Simulation summary

Formula	Symmetry	Functional	Direction-averaged hole mass m_h (harmonic mean) [m_0]	Maximum local spin moment [Bohr magnetons]	observed
KFeSe₂	C2/c	SCAN	0.959	3.212	ordered moment 3 μB (powder, for Fe, neutron diffraction)